First-principles data

Experimentally, LiGe2VO6 (P21/c) has a volume of 11.04 Å³/atom (diffraction). With r2SCAN+U, we obtain for clinopyroxene LiGe<sub>2</sub>VO<sub>6</sub> a mean atomic volume of 11.1 Å³ per atom.
Calculations on BaLaPdSe3 (Cmcm) with r2SCAN+rVV10 yield a mean atomic volume of 27.6 Å³ per atom.